| compound | space group | system | theory | result | expt. |
|---|---|---|---|---|---|
| tetragonal V₇Cr | I4/mmm | (001) biaxial strain, ε = +1.5% | DFT (PBEsol) | lowest optical phonon at the zone centre (negative if imaginary) 150.3 cm⁻¹ | - |
| 1T-HfSe2 | P-3m1 | +3.6% shear strain between [1-100] and [11-20] | hybrid DFT (HSE06) | calculated smallest direct gap 1.962 eV | unstrained HfSe2 (1T, P-3m1): smallest direct gap 2.02 eV (reflectivity) |
| zinc-blende Si₀.₅Ge₀.₅ | F4̄3m | -0.5% [110] uniaxial strain | HSEsol | calculated smallest direct gap 2.523 eV | - |
| tetragonal V₂MnFeRu₄ | I4/mmm | - | DFT (r2SCAN) | net magnetic moment 1.00 μB/atom | - |